{"compound": "ZrSi₅C₆", "space_group": "P3m1", "method": "DFT-PBE", "remark": "doubtful: the cell is unstable against strain in DFT", "elastic constant C11 [GPa]": 391.0, "elastic constant C12 [GPa]": 104.0, "elastic constant C13 [GPa]": 63.85, "elastic constant C33 [GPa]": 472.4, "elastic constant C44 [GPa]": -2305}
{"compound": "V₂SeS", "space_group": "Pmmn", "system": "(010)-plane biaxial strain: +1.6%", "method": "PET-OMAD-S (machine-learned potential)", "volume [Å³/atom]": 14}
{"compound": "CuZnSn₄O₁₀", "space_group": "Amm2", "method": "DFT-PBEsol", "remark": "doubtful: the gap is so narrow that the bands may be inverted", "hole mass (harmonic mean over directions) [m_e]": 3.656}
{"compound": "hexagonal diamond silicon", "experimental value": "a = 3.8, c = 6.28 Å (δ, hP4, metastable, decompressed from β-Si); Si (diamond type, Fd-3m): density 2.33 g/cm³", "method": "DFT-PBE", "density [g/cm³]": 2.275, "mean distance to the nearest neighbour [Å]": 2.366, "lattice constant a [Å]": 3.856, "lattice constant c [Å]": 6.370, "shortest distance from Si to another atom [Å]": 2.366}
{"compound": "ThGa₂", "space_group": "P6/mmm", "system": "(0001)-plane biaxial strain: +1.5%", "experimental value": "unstrained ThGa2 (P6/mmm): volume 22.17 Å³/atom (diffraction)", "method": "DFT (LDA)", "volume [Å³/atom]": 21}
{"compound": "La₂YAlO₆", "space_group": "P4/mmm", "method": "DFT-PBE", "volume [Å³/atom]": 14}
{"compound": "B₂NP", "space_group": "P3m1", "method": "DFT-PBE", "energy of formation [eV/atom]": -0.3}
{"compound": "InY2AlN4", "space_group": "P3m1", "method": "PW91", "mean electron mass [m_e]": 0.17}
{"compound": "OsFe₃B₄", "space_group": "Pm", "system": "(001)-plane biaxial strain: +2%", "method": "DFT-PBE", "volume [Å³/atom]": 9}
{"compound": "LiTi3O6", "space_group": "P-3m1", "method": "PBE+D3(BJ)", "density [g/cm³]": 3.835, "mean distance to the nearest neighbour [Å]": 2.005, "lattice constant a [Å]": 2.956, "lattice constant c [Å]": 14.10, "mean distance from the O site to its first shell of neighbours [Å]": 2.049}
{"compound": "CoNi₂RhAl₄", "space_group": "Fmm2", "method": "DFT-PBEsol", "net moment [μB/atom]": 0.1}
{"compound": "GeSi₃", "space_group": "P3m1", "experimental value": "Si0.75Ge0.25 (diamond-type random alloy, Fd-3m): highest zone-centre phonon 502 cm⁻¹ (film, 300 K, Raman scattering)", "method": "DFT-PBEsol", "remark": "without LO-TO splitting", "top optical phonon [cm-1]": 488}
{"compound": "10H-zinc sulfide", "system": "uniaxially strained by -1% along [11-20]", "experimental value": "unstrained ZnS (phase not stated): density 4.1 g/cm³; unstrained ZnS (wurtzite 10H, P63mc): a = 3.824, c = 31.2 Å", "method": "DFT (r2SCAN)", "lattice constant a [Å]": 3.810, "lattice constant c [Å]": 31.16, "density [g/cm³]": 4.157, "mean distance to the nearest neighbour [Å]": 2.327, "shortest distance from S to its first shell of neighbours [Å]": 2.326, "longest distance from S to its first shell of neighbours [Å]": 2.337}
{"compound": "Al₅C₃N", "space_group": "P6₃/mmc", "system": "uniaxially strained by +2% along [0001]", "method": "DFT-PBEsol", "mean electron mass [m_e]": 0.35}
{"compound": "TiNbCN", "space_group": "P4/mmm", "method": "DFT-PBEsol", "bulk modulus [GPa]": 308}
{"compound": "Hf₂ZrTiO₈", "space_group": "C222", "system": "(001)-plane biaxial strain: +1%", "method": "DFT-PBEsol", "volume [Å³/atom]": 13}
{"compound": "V₄CN₃", "space_group": "P3m1", "system": "under an applied pressure of 4.5 GPa", "method": "SevenNet-l3i5 (machine-learned potential)", "volume [Å³/atom]": 11}
{"compound": "Co2SiO4", "space_group": "Fd-3m", "system": "spins alternating (001) planes", "method": "DFT-PBEsol", "computed band gap [eV]": 0.0}
{"compound": "NiSbTe₄", "space_group": "P2/m", "method": "PET-OMat-S (machine-learned potential)", "volume [Å³/atom]": 27}
{"compound": "CuRh2O4", "space_group": "Fd-3m", "system": "+1% biaxial strain in the (001) plane, other dimensions held", "method": "MACE-MPA-0 (machine-learned potential)", "energy relative to the unstrained cell [meV/atom]": 1.989, "mean in-plane stress, positive in tension [GPa]": 2.757}
{"compound": "Fe2PtPd", "space_group": "Pmmm", "method": "DFT-PBEsol", "density of states within about 0.2 eV of the Fermi level [states/eV per atom]": 0.643, "mean Fermi velocity [10⁵ m/s]": 4.472, "spin polarisation near the Fermi level [%]": -45.61, "largest spin moment on one atom [μB]": 2.851}
{"compound": "Ti2Nb3CN4", "space_group": "Immm", "method": "PW91", "density of states within about 0.2 eV of the Fermi level [states/eV per atom]": 0.424}
{"compound": "HgCdTe₂", "space_group": "Ima2", "method": "MACE-MPA-0 (machine-learned potential)", "volume [Å³/atom]": 37}
{"compound": "RuFe₃Sn₄", "space_group": "R3", "method": "DFT-PBEsol", "energy of formation [eV/atom]": 0.1}
{"compound": "CsNa₃S₂", "space_group": "C2/m", "method": "DFT-PBEsol", "shear modulus (Hill average) [GPa]": 7.89, "Young's modulus (Hill average) [GPa]": 20.60}
{"compound": "In₄Ga₃AlN₈", "space_group": "P3m1", "method": "GFN1-xTB (tight binding)", "shear modulus (Hill average) [GPa]": 36.44, "Young's modulus (Hill average) [GPa]": 95.92, "elastic constant C11 [GPa]": 134.2, "elastic constant C12 [GPa]": 59.61, "elastic constant C13 [GPa]": 57.03, "elastic constant C33 [GPa]": 170.7}
{"compound": "Sr₂ZrSnO₆", "space_group": "Amm2", "method": "SevenNet-l3i5 (machine-learned potential)", "volume [Å³/atom]": 14}
{"compound": "Cu₁₂Sn₃Sb", "space_group": "Pmm2", "system": "(001)-plane biaxial strain: -1.5%", "method": "DFT (r2SCAN)", "density of states within about 0.4 eV of the Fermi level [states/eV per atom]": 0.230, "mean in-plane stress, positive in tension [GPa]": -2.679}
{"compound": "tantalum disulfide", "system": "free-standing 2D crystal", "method": "DFT-PBE", "density of states within about 0.2 eV of the Fermi level [states/eV per atom]": 0.771}
{"compound": "tetragonal cesium superoxide", "space_group": "I4/mmm", "system": "(001)-plane biaxial strain: -3.6%, cell clamped out of plane", "method": "PET-OMAD-S (machine-learned potential)", "energy relative to the unstrained cell [meV/atom]": 12.71, "mean in-plane stress, positive in tension [GPa]": -2.873}
{"compound": "L12 ScPt₃", "space_group": "Pm-3m", "method": "MACE-MPA-0 (machine-learned potential)", "lowest optical phonon at the zone centre (negative if imaginary) [cm⁻¹]": 109.9}
{"compound": "Ag3Sb", "space_group": "Pm-3m", "system": "at 5 GPa", "experimental value": "Ag3Sb (phase not stated) at ambient pressure: band gap 0 eV (metallic, no gap)", "method": "revTPSS", "computed band gap [eV]": 0.0}